First-principles data

## orthorhombic Ni2Ge
LDA results
E_form: -0.34 eV atom⁻¹
measured: formation enthalpy = -26.3 kcal/mol (298 K)

## hcp Y (No. 194), ε_[11-20] = -1.5%, uniaxial
MEAM (force field) results
strain energy per atom: 1.498 meV atom⁻¹
axial stress under uniaxial loading (tensile positive): -0.975 GPa

## IrNi3Si8 (No. 123)
WC results
remark: doubtful: it includes the strain energy of another functional's geometry
E_form: -0.46 eV atom⁻¹

## HgZnSeTe (No. 160)
MACE-MPA-0 (machine-learned potential) results
atomic volume: 24.5 Å³ per atom

## ordered MoS1.5Te0.5 (No. 156), ε_[0001] = -0.75%, uniaxial
LDA results
atomic volume: 18.4 Å³ per atom

## 2H delafossite CuAlO2
HSEsol results
theoretical band-gap energy: 3.52 eV

## Ni2AgCuIn2 (No. 38)
MACE-MPA-0 (machine-learned potential) results
E_form: 0.01 eV atom⁻¹

## SrCuNiAs2 (I-4m2), +1.5% uniaxial strain along [100]
GGA-PBEsol results
lattice parameter c: 10.20 Å
D_calc: 6.769 g/cm³
average nearest-neighbor distance: 2.563 Å
shortest As–neighbor distance in the first coordination shell: 2.394 Å
maximum first-shell bond length around arsenic: 2.415 Å
average Poisson strain: -0.508 %

## FeCoF2Cl2 (No. 65)
GGA-PBEsol results
E_form: -1.27 eV atom⁻¹

## ZrGeO4 (No. 123)
MACE-MPA-0 (machine-learned potential) results
E_form: -2.27 eV atom⁻¹

## KFeHf2O6 (No. 38)
CHGNet 0.3.0 (machine-learned potential) results
remark: not the ground state
atomic volume: 14.1 Å³ per atom

## Li2MnF6 (No. 163)
GGA-PBE results
largest atomic spin magnetic moment: 2.719 Bohr magnetons

## Re2MoO9 (No. 65)
PET-OMat-S (machine-learned potential) results
bulk modulus B0: 140 GPa

## ordered PtGe0.5Si0.5 (No. 11), -1.5% (010) biaxial strain
SevenNet-0 (machine-learned potential) results
strain energy per atom: 1.807 meV atom⁻¹
mean in-plane stress σ∥ (positive = tensile): -1.186 GPa

## alpha-TiNBr, +0.75% (001) biaxial strain
PBE+D3(BJ) results
remark: doubtful
me*: 0.28 m₀

## NiO2 (No. 227), -2% (001) biaxial strain
GGA-PBE results
D_calc: 4.832 g/cm³
average nearest-neighbor distance: 1.876 Å
shortest O–neighbor distance in the first coordination shell: 1.876 Å
maximum first-shell bond length around oxygen: 1.891 Å
out-of-plane strain ε⊥ for the (001) orientation: 2.001 %

## Au3CuSn4 (No. 51), ε_[001] = +1%, uniaxial
revPBE results
density of electronic states g(E) within roughly 0.4 eV on either side of the Fermi level: 0.361 states/eV per atom

## ScSbS3, 2D sheet
GGA-PBEsol results
average nearest-neighbor distance: 2.515 Å
separation of the outermost nuclei along the surface normal: 6.763 Å
unit-cell parameter a: 3.598 Å
cell length b: 13.94 Å
mean distance d_avg of the 3 nearest atoms from the Sc site: 2.466 Å

## Ti3Ta3Al2C4 (No. 164)
GGA-PBEsol results
remark: doubtful: it includes the strain energy of another functional's geometry
E_form: -0.73 eV atom⁻¹

## Ni3Sn4 (C2/m)
GGA-PBEsol results
atomic volume: 17.5 Å³ per atom
measured: volume = 17.86 Å³/atom (diffraction)

## PtNi2Al3 (No. 42)
r²SCAN results
density of electronic states g(E) within roughly 0.2 eV on either side of the Fermi level: 0.378 states/eV per atom

## cubic ZrC
GGA-PBE results
remark: doubtful
average nearest-neighbor distance: 2.355 Å

## Mn2CoAgSb2 (No. 160), ε_[11-20] = -3%, uniaxial
GGA-PBE results
theoretical band-gap energy: 0.00 eV

## ordered CdS0.5Se0.5 (No. 115), ordered, space group P-4m2, 67% unlike pairs
PET-OMAD-S (machine-learned potential) results
total-energy difference E − E(ordered I212121): 1.559 meV atom⁻¹

## NiPt (No. 187), fixed NiAg cell
LDA results
average nearest-neighbor distance: 2.643 Å
mean distance d_avg of the 12 nearest atoms from the Pt site: 2.650 Å

## Co10Pd5Ni (No. 6), uniaxial ε_[001] = +2%, ε⊥ = 0
EAM (force field) results
strain energy per atom: 3.812 meV atom⁻¹
axial stress under uniaxial loading (tensile positive): 4.785 GPa

## PdF2-type MgF2, 10 GPa
GW (G0W0 from PBEsol) results
theoretical band-gap energy: 11.90 eV
measured: MgF2 (P42/mnm) at ambient pressure: optical gap = 11.8 eV (single crystal, approximate one-photon absorption edge)

## Ni3CuAl2 (No. 187)
AM05 results
density of electronic states g(E) within roughly 0.2 eV on either side of the Fermi level: 0.466 states/eV per atom

## GeSi14C (No. 156)
GGA-PBEsol results
unit-cell parameter a: 3.749 Å
lattice parameter c: 24.90 Å
D_calc: 2.617 g/cm³
average nearest-neighbor distance: 2.268 Å
shortest Si–neighbor distance in the first coordination shell: 1.927 Å
maximum first-shell bond length around silicon: 2.395 Å

## HfGeSi2O8 (No. 119), -0.8% (001) biaxial strain
GGA-PBE results
strain energy per atom: 1.281 meV atom⁻¹
mean in-plane stress σ∥ (positive = tensile): -2.460 GPa

## In6Ga2Te3Se5 (No. 6), +2% (001) biaxial strain
MACE-MPA-0+D3(BJ) (machine-learned potential) results
strain energy per atom: 5.196 meV atom⁻¹
mean in-plane stress σ∥ (positive = tensile): 1.314 GPa

## GaP (No. 194)
r²SCAN+rVV10 results
G_Hill: 19.55 GPa
isotropic Young's modulus in the Voigt–Reuss–Hill (VRH) scheme: 50.93 GPa
c11: 206.1 GPa
c12: 97.71 GPa
c13: 1.39 GPa
measured: GaP (F-43m): shear modulus = 56.5 GPa, Young's modulus = 142 GPa